| formula | symmetry | system | experiment | functional | remark | result |
|---|---|---|---|---|---|---|
| K4AgCl5 | I4 | - | - | N12-SX | - | calculated E_gap 4.39 eV |
| monoclinic PbGe4S2Te3 | #8 | - | - | DFT (PBEsol) | - | mean atomic volume 24.7 Å³/atom |
| WAl5 | P6322 | - | - | vdW-DF2 | - | DOS near E_F (about ±0.4 eV) 0.193 states/eV per atom |
| tetragonal Rh5In7 | #107 | neutral V_In center (site 2 of 3), 36-atom cell, Rh-rich | - | r2SCAN meta-GGA | - | E_form 1.69 eV |
| hexagonal Mg4IrPtAl2(11-20) surface | #187 | 6.5 Å film | - | HSE06 hybrid DFT | - | calculated E_gap 0.00 eV |
| In2PbF4 | - | neutral V_Pb center in a sheet, 28-atom cell | - | DFT (PBEsol) | doubtful: the moment doesn't fit the electron count, so bands are partly filled on this k-mesh | M_tot per cell 1.111 Bohr magnetons; largest single-site spin moment (m_max) 0.161 Bohr magnetons |
| tetragonal Li2TlICl2 | #121 | - | - | DFT-LDA | - | electron effective mass 0.47 m₀ |
| tetragonal K2CdGeO4(100) surface | #82 | 11.8 Å film | - | r2SCAN+D3(BJ)-ATM | - | surface energy σ 0.63 J/m2 |
| monoclinic Sr2IrGa2 | #12 | - | - | PET-OMat-S (machine-learned potential) | - | B_0 39 GPa |
| rhombohedral CoCu(0001) surface | #166 | 16.4 Å film | - | HSE06 hybrid DFT | - | largest single-site spin moment (m_max) 2.033 Bohr magnetons |
| rhombohedral MgV2O4 | #160 | - | MgV2O4 (tetragonally distorted spinel, I-4m2): ordered moment = 0.47 μB (for V, neutron diffraction) | HSE06 hybrid DFT | - | DOS near E_F (about ±0.4 eV) 0.000 states/eV per atom; largest single-site spin moment (m_max) 1.654 Bohr magnetons |
| rhombohedral GeAs2Te4 | #166 | Br_Te center (6-fold site), 1 in 16 | - | HSE06 hybrid DFT | doubtful: it includes the strain energy of another functional's geometry | substitution energy 0.03 eV |
| hexagonal Cr4AuGaC2 | #187 | Se_C center, 1 in 8 | - | r2SCAN meta-GGA | doubtful | a 3.014 angstrom; lattice parameter c 12.80 angstrom; average of the 6 shortest interatomic distances from the doping site 2.326 angstrom; relative change in volume per atom 11.18 % |
| rhombohedral CdInPSe(11-20) surface | #160 | 10.5 Å film | - | r2SCAN meta-GGA | - | electron affinity χ 4.15 eV |
| tetragonal NiAu4Zn3(110) surface | #123 | 8.8 Å film | - | SOGGA | doubtful: it includes the strain energy of another functional's geometry | surface energy σ 1.21 J/m2 |
| MoCr | Fd-3m | (110) surface, 8.5 Å film | - | WC | - | calculated E_gap 0.00 eV |
| rhombohedral CoPtNi3(11-20) surface | #160 | 7.7 Å film | - | HSE06 hybrid DFT | doubtful: it includes the strain energy of another functional's geometry | surface energy σ 1.74 J/m2 |
| orthorhombic ZrMnGe(010) surface | #62 | 7.4 Å film | - | r2SCAN meta-GGA | doubtful: it includes the strain energy of another functional's geometry | surface energy σ 1.96 J/m2 |
| trigonal Ti5NbCN5 | #156 | neutral C_N center (site 1 of 5), 48-atom cell, from the pure elements | - | HSE06 hybrid DFT | doubtful: it includes the strain energy of another functional's geometry | E_form 1.34 eV |
| TaRhCoZn | I-4m2 | - | - | DFT (PBEsol) | without LO-TO splitting | ω_max(Γ) 228 cm^-1 |
| trigonal HfTi3As2P2 | #156 | C_P center (next to 6 Ti), 1 in 8 | - | r2SCAN meta-GGA | - | DOS near E_F (about ±0.4 eV) 0.395 states/eV per atom |
| SrCu2SnSb2 | P-3m1 | neutral Sb vacancy, 24-atom cell, from the pure elements | - | BEEF-vdW | doubtful: it includes the strain energy of another functional's geometry | E_form 1.95 eV |
| triclinic Co2NiRu5Ge2Si6 | #1 | - | - | HISS | doubtful | calculated E_gap 0.55 eV |
| double perovskite MgLa2RhO6(010) surface | - | 11.2 Å film | - | DFT (PBEsol) | - | work function Φ 5.02 eV |